Simulation summary

PBEsol gives Li2AlGaI8 (space group C2) (remark: without LO-TO splitting) a highest-frequency Γ mode without LO–TO splitting of 338 cm^-1. HSEsol predicts that Sr4GeSe5 (space group I4, tetragonal) (remark: without LO-TO splitting) has a highest-frequency Γ mode without LO–TO splitting of 191 cm^-1. r²SCAN predicts that CsRbSn2O3 (space group R-3m, rhombohedral) (P = 3 GPa) (remark: without LO-TO splitting) has a highest-frequency Γ mode without LO–TO splitting of 723 cm^-1. PBEsol gives Rb3AgI2 (space group Immm, orthorhombic) (remark: without LO-TO splitting) a highest-frequency Γ mode without LO–TO splitting of 79 cm^-1. MACE-MPA-0 (machine-learned potential) predicts that Mg5Co (space group P4/mmm, tetragonal) (remark: doubtful: it relaxed to a cell whose proportions differ from the given one's by over 8%; without LO-TO splitting) has a highest-frequency Γ mode without LO–TO splitting of 259 cm^-1. When unstrained PdSe2 (orthorhombic puckered pentagonal layered, Pbca) is measured, the highest zone-centre phonon is 271.5 cm⁻¹ (300 K, Raman). HSE06 gives 1T-PdSe2 (space group P-3m1) (+2.25% shear strain between [0001] and [1-100]) (remark: without LO-TO splitting) a highest-frequency Γ mode without LO–TO splitting of 248 cm^-1. r2SCAN+D4 gives BaCdS2O8 (space group R-3, rhombohedral) (in the BaMgS2O8 lattice) (remark: without LO-TO splitting) a highest-frequency Γ mode without LO–TO splitting of 1181 cm^-1. HSE12s predicts that TiCu3 (space group Fm-3m, cubic) (remark: without LO-TO splitting) has a highest-frequency Γ mode without LO–TO splitting of 267 cm^-1. r2SCAN+D3(BJ) gives In2TeS4 (space group C2/m, monoclinic) (remark: without LO-TO splitting) a highest-frequency Γ mode without LO–TO splitting of 353 cm^-1. r²SCAN gives InMnGaF6 (space group P312) (+3% biaxial strain in the (0001) plane, other dimensions held) (remark: without LO-TO splitting) a highest-frequency Γ mode without LO–TO splitting of 494 cm^-1. PET-OMat-S (machine-learned potential) gives Be2Zn (space group Fd-3m, cubic) (remark: without LO-TO splitting) a highest-frequency Γ mode without LO–TO splitting of 754 cm^-1. EAM (force field) predicts that AuAg3 (space group I4/mmm, tetragonal) ((001) biaxial strain, ε = -3%) (remark: without LO-TO splitting) has a highest-frequency Γ mode without LO–TO splitting of 172 cm^-1. PBEsol predicts that FeCo3Ga4 (space group P4/mmm) (remark: without LO-TO splitting) has a highest-frequency Γ mode without LO–TO splitting of 280 cm^-1. MACE-MPA-0 (machine-learned potential) predicts that Na3TeF (space group Pm-3m, cubic) ((001) biaxial strain, ε = -1.6%) (remark: without LO-TO splitting) has a highest-frequency Γ mode without LO–TO splitting of 247 cm^-1. r2SCAN+D4 gives SiC2N4 (space group Pn-3m) (remark: without LO-TO splitting) a highest-frequency Γ mode without LO–TO splitting of 2466 cm^-1. PBEsol predicts that Y2ScCu3O6 (space group C2/m) (remark: without LO-TO splitting) has a highest-frequency Γ mode without LO–TO splitting of 682 cm^-1. PBEsol predicts that InAl2P2As (space group I-4m2, tetragonal) (ε_[110] = -2.4%, uniaxial) (remark: without LO-TO splitting) has a highest-frequency Γ mode without LO–TO splitting of 424 cm^-1. r²SCAN predicts that Rb2PtF4Cl2 (space group I4/mmm) (remark: without LO-TO splitting) has a highest-frequency Γ mode without LO–TO splitting of 566 cm^-1. PBEsol predicts that LaNiBi (space group F-43m) (+3.6% shear strain between [001] and [110]) (remark: without LO-TO splitting) has a highest-frequency Γ mode without LO–TO splitting of 144 cm^-1. HISS gives CsKTl2Pb2 (space group P4mm) (remark: without LO-TO splitting) a highest-frequency Γ mode without LO–TO splitting of 100 cm^-1. r²SCAN gives RbCl2F (space group P4/mmm, tetragonal) (ε_[100] = +1%, uniaxial) (remark: without LO-TO splitting) a highest-frequency Γ mode without LO–TO splitting of 446 cm^-1. SevenNet-0 (machine-learned potential) predicts that KHBr2 (space group I4/mcm, tetragonal) (remark: without LO-TO splitting) has a highest-frequency Γ mode without LO–TO splitting of 637 cm^-1. SevenNet-l3i5 (machine-learned potential) gives GeHfO4 (space group C2221) (remark: without LO-TO splitting) a highest-frequency Γ mode without LO–TO splitting of 987 cm^-1. PBEsol gives InAl4N2P3 (space group R3m, rhombohedral) (remark: without LO-TO splitting) a highest-frequency Γ mode without LO–TO splitting of 697 cm^-1.